First-principles data

| crystal | symmetry | case | theory | remark | computed lowest direct band-gap energy E_dir [eV] | lab value |
|---|---|---|---|---|---|---|
| monoclinic gallium(III) oxide(1 0 0) surface | - | 6.0 Å film | RPBE | - | 2.307 | bulk Ga2O3 (β, C2/m): smallest direct gap 4.9 eV (ARPES) |
| cesium dichloroiodide (CsICl2) | R-3m | (11-20)-oriented surface, 6.0 Å film | PBEsol | - | 2.516 | - |
| cubic boron arsenide(1 1 0) surface | - | 8.5 Å film | PBEsol+D3 | - | 1.282 | bulk BAs (zinc blende, F-43m): smallest direct gap 4.12 eV (300 K, spectroscopic ellipsometry) |
| silver aluminum telluride (AgAlTe2) | I-42d | (1 1 0)-oriented surface, 11.0 Å film | HSE06@PBE | - | 2.226 | bulk AgAlTe2 (I-42d): band gap 2.3 eV |
| germanium (Ge) | - | (3 1 1)-oriented surface, 8.7 Å film, hydrogen-capped | HSE06 | - | 2.105 | - |
| Ga2PSb | - | (11-20)-oriented slab, about 8 Å thick ({110} on the underlying cubic axes), with As for the outermost Sb | PBE | - | 1.228 | - |
| silica (SiO2) | - | (0001)-oriented slab, about 7 Å thick, with S for the outermost O | LDA | - | 2.629 | - |
| β-Si3N4 | P63/m | (0001) surface, 4.4 Å film | PBE+D3(BJ) | - | 1.497 | bulk Si3N4 (c (cubic), Fd-3m): band gap 4.8 eV |
| magnesium metagermanate (MgGeO3) | C2/m | (1 0 0)-oriented surface, 18.5 Å film | PBEsol | - | 3.006 | bulk MgGeO3 (Pbca): optical gap 5.68 eV (polycrystal, 295 K, diffuse reflectance) |
| hafnia (HfO2) | Pca2_1 | (1 0 0)-oriented surface, 10.4 Å film | HSE06@PBE | - | 5.917 | bulk HfO2 (monoclinic, P21/c): smallest direct gap 5.61 eV (powder, 300 K, diffuse reflectance) |
| Li2MgZrO4 | I-4m2 | (100) surface, 4.2 Å film | HSE06 | - | 5.081 | - |
| Pb2SSe(0 1 0) surface | C2/m | 8.4 Å film | HSE06@PBE | - | 1.736 | bulk PbS0.5Se0.5 (alloy, Fm-3m): band gap 0.33 eV (300 K) |
| MgCdTe2(11-20) surface | P3m1 | 4.6 Å film | WC | - | 2.924 | - |
| IGZO (InGaZnO4) | R3m | (11-20)-oriented surface, 4.9 Å film | PBEsol | - | 1.194 | bulk InGaZnO4 (R-3m): band gap 3.5 eV (single crystal) |
| Zn5S3Se2 | R3m | - | HSE06 | - | 2.870 | - |
| ScCuS2(11-20) surface | P3m1 | 9.4 Å film | HSE06 | - | 2.227 | bulk ScCuS2 (P3m1): smallest direct gap 2.3 eV (optical absorption) |
| PbZnO2(0 1 0) surface | P2_1/m | 16.5 Å film | PBEsol | doubtful: the cells may differ in a second way, such as a distortion that only some of them made, so their differences needn't come from the stated change | 1.871 | - |
| K2MgH2F2 | I4/mmm | - | PBE+D3(BJ) | - | 4.883 | - |
| HfSSe | P3m1 | - | HSE06 | - | 2.388 | - |
| HZO (HfZrO4) | Cmmm | (1 0 0)-oriented surface, 10.3 Å film | PBE | - | 2.650 | - |
| wolframite-type ScTaO4 | P2/c | (001) surface, 10.3 Å film | PBE | - | 3.333 | - |
| Mg2SnSiN4 | I-4 | - | HSE06 | - | 3.736 | - |
| Janus SnSSe | - | two-dimensional structure, 3 layers | PBE0@PBE | - | 2.383 | - |
| wurtzite magnesium telluride(11-20) surface | P6_3mc | 20.5 Å film | PBE+D3(BJ) | - | 2.608 | bulk MgTe (β, wurtzite, P63mc): band gap 3.49 eV (direct) |
| vacancy-ordered double perovskite cesium hexabromostannate(1 1 1) surface | Fm-3m | 18.7 Å film | HSE06@PBE | - | 2.528 | - |
| LiInAsCl(11-20) surface | R3m | 4.2 Å film | HSE06@PBE | - | 2.964 | - |
| Li2O | Fm-3m | (111) surface, 7.9 Å film | HSE06@PBE | - | 4.297 | - |
| 2H-germanium carbide(10-10) surface | - | 11.2 Å film, hydrogen-capped | HSE06@PBE | - | 3.512 | - |
| PbAs2O6 | P-31m | - | HSE06 | - | 3.827 | - |
| GeSiO4(0 0 1) surface | P2_1/c | 7.0 Å film | HSE06@PBE | - | 4.832 | - |
| aluminum niobate (AlNbO4) | P2_1 | (1 0 0)-oriented surface, 4.9 Å film | HSE06 | - | 4.538 | - |
| wurtzite aluminum phosphide(11-20) surface | P6_3mc | 9.7 Å film | HSE06@PBE | - | 2.776 | bulk AlP (F-43m): smallest direct gap 3.62 eV (experimental value from Madelung's handbook) |